Sr3SnSe2S2 (P3_1) by r2SCAN+rVV10 → mass per unit volume 4.37 g/cc, decomposition energy (negative if stable) 22 meV per atom, E_coh 4.55 eV per atom
GaAl2Te3 (C2/m), Sb_Te by r2SCAN+rVV10, against HSE06's band edges → depth of the donor charge transition level from the CBM 1.95 eV, defect acceptor level above the valence band edge 0.45 eV, ionisation energy of the defect's deepest level with respect to the closer band edge 0.45 eV, peak position of the acceptor luminescence band 1.25 eV, classical barrier for nonradiative carrier capture 1.31 eV
Ac2MgHfTe6 (P21/c) by r2SCAN+rVV10 → modulus of rigidity 28 GPa, Young's modulus (Y) 71 GPa
La3Sc2Al3O12 (Ia-3d) by HSE06 → theoretical minimum direct energy gap 5.32 eV
Ni2Cu2Zn3Sn(110) (I-42d) by RPBE → energy of hydrogen adsorption with the revised Perdew–Burke–Ernzerhof (RPBE) functional -0.15 eV
KNi2P4(110) (I4/mmm), no spin by GGA-PBEsol → surface formation energy 0.68 J/m2
AlTi3O8 (C2/m) by r2SCAN+U (remark: the magnetic order is undecided) → net magnetization 0.08 Bohr magnetons per atom
K2Ir2Pt2GaAs3(010) (C2) by the study of adsorption in HSE06+D4 (starting from r2SCAN's structures) → E_ads(C) from HSE06+D4 4.33 eV, CH3 adsorption energy (HSE06+D4) 0.50 eV, E_ads(C) − E_ads(CH3) (HSE06+D4) 3.83 eV
Cs8Li4Ga3AlAs8 (C2), (100) surface by HSE06, as a correction to r2SCAN+rVV10 → IP_HSE06 1.57 eV, HSE06 electron affinity of the most stable surface -0.24 eV
CuZnAlTe3 (Cm) by HSE06 with spin-orbit coupling → HSE06 direct–fundamental gap difference including SOC 0.02 eV, decrease in the HSE06 bandgap on including SOC 0.16 eV
Mg3Sc(AsO4)(SO4)3 (P-4m2) by r²SCAN → net magnetization 0.00 Bohr magnetons per atom
ScRuCuTe (F-43m) by r2SCAN+rVV10 → atomic volume 16.4 A^3/atom
ordered Mg0.5Zn0.5P2 (P2_1/c) by r²SCAN → mass per unit volume 2.78 g/cc, decomposition energy (negative if stable) 27 meV per atom, E_coh 3.20 eV per atom
cubic SrTiO3, start: r²SCAN by G0W0@r2SCAN → minimum direct G0W0 band gap (r2SCAN starting point) 4.02 eV, lowest direct bandgap relative to the fundamental bandgap (one-shot GW from r2SCAN) 0.39 eV; vs lab value: smallest direct gap 3.75 eV (perovskite, ellipsometry)
Cu4TiTe4 (P-43m) by r2SCAN+rVV10 → E_f -0.32 eV per atom
AlOF (Pmn2_1), Na_i by the study of a defect (r2SCAN, against HSE06's band edges) → formation energy of the defect with the Fermi level at mid-gap, under growth conditions that favour it 1.73 eV, E_f(Na_i) at E_F = E_VBM + E_g/2 with μ_Na at its elemental value 0.69 eV
NaAgGeF6 (P2_1/c) by HSE06 → E_f -2.40 eV per atom
HfPt (P6_3/mmc) by r²SCAN → incompressibility 173 GPa
B2O3 (P-62c) by r2SCANh → theoretical band-gap energy 8.07 eV; vs lab value: B2O3 (amorphous): optical gap 7.2 eV
NaTaB3 (R-3m) by r2SCAN+rVV10 → incompressibility 107 GPa
CsBaTa3Ru8In2Sn5 (Pmmm) by r2SCAN+rVV10 → elongation ratio of the Wulff shape 1.01, flatness of the Wulff polyhedron 8.81, surface area fraction of the dominant form on the equilibrium crystal shape 82 %, weighted surface energy of the Wulff shape 0.36 J/m2, Wulff shape sphericity Ψ 0.46
TlBa2TaNb2O10 (Cmcm) by r²SCAN → atomic volume 15.8 A^3/atom
L10 PdZn by r²SCAN → E_f -0.60 eV per atom
HfNbO4 (I41md) by r²SCAN → mass per unit volume 7.54 g/cc, decomposition energy (negative if stable) 89 meV per atom, E_coh 7.24 eV per atom